Simulation summary

With LDA, we obtain for a 2D sheet of Bi2Te3 (R-3m) (1-layer-thick film) an electron affinity χ of 4.58 eV. Experiment gives Bi2Te3 (R-3m) an electron affinity of 5.2 eV.
With r2SCAN, we obtain for the (11-20) face of ordered Sn0.5Ge0.25Si0.25 (R3m) (H-capped slab of thickness 6.4 Å) an electron affinity χ of 3.55 eV.
With PBE, we obtain for the (100) surface of tetragonal SrHfO3 (I4/mcm) (11.6 Å film) an electron affinity χ of 2.19 eV.
Calculations on the (11-20) face of Si2CGe (R3m) (slab thickness = 3.5 Å) with PBE+D3(BJ) yield an electron affinity χ of 4.05 eV.
Calculations on the (11-20) surface of Ge4Si3C (P3m1) (3.7 Å film) with LDA yield an electron affinity χ of 4.34 eV.
Calculations on the (110) face of zinc-blende Sn0.5Ge0.5 (H-capped slab of thickness 6.5 Å) with PBEsol yield an electron affinity χ of 3.68 eV.
With RPBE, we obtain for the (010) surface of PbZnS2 (Cm) (3.8 Å film) (remark: doubtful: the cells may differ in a second way, such as a distortion that only some of them made, so their differences needn't come from the stated change) an electron affinity χ of 2.77 eV.
Calculations on the (110) surface of zinc-blende GaAs (F-43m) (14.2 Å film) with r2SCAN yield an electron affinity χ of 4.07 eV. Measurements on it find an electron affinity of 4.07 eV (single crystal, (110) face, photoelectric threshold minus gap).
Calculations on the (10-10) face of 2H-AlN (slab thickness = 10.8 Å) with optB86b-vdW yield an electron affinity χ of 3.16 eV. In the lab, AlN (P63mc) shows an electron affinity of 1.9 eV.
With HSE06, we obtain for a 2D sheet of ZrSnS4 (P2/m) (thickness of 3 layers) an electron affinity χ of 6.15 eV.
Calculations on a sheet of AuBr (P42/ncm) (2 layers) with PBE+D3 yield an electron affinity χ of 3.16 eV.
With optB88-vdW, we obtain for a sheet of Hf3Se5S an electron affinity χ of 5.10 eV.
Calculations on the (100) face of In3P2As (I-4m2) (slab thickness = 6.3 Å) with PBEsol yield an electron affinity χ of 4.66 eV.
With HSE06, we obtain for the (11-20) face of ordered Mg0.5Cd0.5Te (R3m) (slab thickness = 6.9 Å) an electron affinity χ of 3.31 eV.
Calculations on the (100) face of Al2B3N5 (C2) (slab thickness = 12.5 Å) with HSE06@PBE yield an electron affinity χ of 1.56 eV.
Calculations on a 2D sheet of 4H-SnS2 (thickness of 2 layers) with PBE+D3(BJ) yield an electron affinity χ of 5.26 eV. In the lab, SnS2 (P-3m1) shows an electron affinity of 4.2 eV.
With PBEsol, we obtain for the (11-20) surface of In5PAs4 (R3m) (4.3 Å film) an electron affinity χ of 3.62 eV.
Calculations on the (100) face of ferroelectric orthorhombic ZrO2 (slab thickness = 10.6 Å) with PBE yield an electron affinity χ of 3.30 eV. Experiment gives ZrO2 (phase not stated) an electron affinity of 2.5 eV.
Calculations on a 2D sheet of PbSnBr4 (C2/m) (thickness of 2 layers) with rev-vdW-DF2 yield an electron affinity χ of 4.48 eV.
With SCAN, we obtain for the (110) surface of chalcopyrite ZnSnAs2 (I-42d) (4.1 Å film) an electron affinity χ of 4.27 eV.
With PBE, we obtain for the (110) face of Ga2Al2PN3 (Fmm2) (slab thickness = 4.8 Å) an electron affinity χ of 3.66 eV.
With PBE+D3(BJ), we obtain for the (001) face of LiF (Fm-3m) (slab thickness = 4.0 Å) an electron affinity χ of 0.88 eV. Measurements on LiF (Fm-3m) find an electron affinity of 1 eV (nanostructure, 15 nm nanocrystalline film on Si(001), not epitaxial, (e).
Calculations on the (11-20) surface of NaBiS2 (R-3m) (8.0 Å film) with LDA yield an electron affinity χ of 3.26 eV.
Calculations on a 2D sheet of CdI2-type HfS2 (1-layer-thick film) with LAK yield an electron affinity χ of 4.94 eV.
With PBE0@PBE, we obtain for the (110) face of thortveitite-type In2Ge2O7 (slab thickness = 10.5 Å) an electron affinity χ of 5.07 eV.
Calculations on a sheet of MnPtS4 with LDA yield an electron affinity χ of 5.95 eV.
With vdW-DF2, we obtain for the (11-20) face of Al3As2Sb (P3m1) (slab thickness = 8.3 Å) an electron affinity χ of 4.07 eV.
Calculations on the (11-20) face of ordered Al0.5Ga0.5N (P3m1) (slab thickness = 6.3 Å) with PBE yield an electron affinity χ of 3.68 eV.
With PBE+D3, we obtain for the (10-10) face of B4 ZnO (slab thickness = 5.7 Å) an electron affinity χ of 4.53 eV. When it is measured, the electron affinity is 4.6 eV ((10-10) face).
With HSE03, we obtain for the (111) surface of Cu2O (Pn-3m) (4.9 Å film) an electron affinity χ of 4.07 eV. In experiments on Cu2O (cuprite, Pn-3m), the electron affinity is 3.1 eV (300 K, approximate value).
With PBE, we obtain for a thin film exposing the (100) face of SiO2 (around 13 Å in thickness) an electron affinity χ of 3.96 eV.
With PW91, we obtain for the (0001) face of A-type Sc2O3 (slab thickness = 16.6 Å) an electron affinity χ of 3.23 eV.